{"formula": "InAsTe3", "sg": "P21/m, no. 11", "xc": "HSE06", "calculated band gap [eV]": 0.1}
{"formula": "Ni3ZnGa3Ge", "sg": "R-3m, no. 166", "xc": "OFR2", "calculated band gap [eV]": 0.0}
{"formula": "Ba16AgHf3O24", "sg": "P-1", "xc": "r2SCAN0", "calculated band gap [eV]": 2.6}
{"formula": "W2TeSe3", "sg": "R3m, no. 160", "xc": "r2SCAN+rVV10", "calculated band gap [eV]": 1.1}
{"formula": "Ca2Mg4P3Cl3", "sg": "P-3", "xc": "HSE06", "calculated band gap [eV]": 3.0}
{"formula": "Pd2Bi", "sg": "I4/mmm, no. 139", "xc": "r2SCAN", "calculated band gap [eV]": 0.0, "measured": "Pd2Bi (B8_1, P63/mmc): band gap 0 eV (a metal, no gap)"}
{"formula": "BeZnPo2", "sg": "I-42d", "xc": "DD-r2SCANH with spin-orbit coupling", "calculated band gap [eV]": 0.7}
{"formula": "PbIn32Sn8S31", "sg": "R3, no. 146", "xc": "HSEsol", "calculated band gap [eV]": 1.5}
{"formula": "Y8Al15TcN24", "sg": "P1, no. 1", "xc": "r2SCANh", "calculated band gap [eV]": 1.5}
{"formula": "InAlN2", "sg": "Pna21", "xc": "DD-RSH-CAM with spin-orbit coupling", "calculated band gap [eV]": 3.2, "measured": "Al0.5In0.5N (alloy, wurtzite, P63mc): optical gap 2.56 eV (film, sputtered on sapphire, degenerate n-type 10^20-10^21 cm-3, Burstein-Moss shifted)"}
{"formula": "spinel Ni3Se4", "xc": "r2SCAN", "calculated band gap [eV]": 0.0, "measured": "Ni3Se4 (C2/m): band gap 0 eV (metallic, no gap)"}
{"formula": "GeTe2", "sg": "P21/c, no. 14", "xc": "r2SCAN+D4", "calculated band gap [eV]": 0.2, "measured": "GeTe2 (amorphous): optical gap 0.85 eV (film, as-deposited by vacuum evaporation, Tauc plot)"}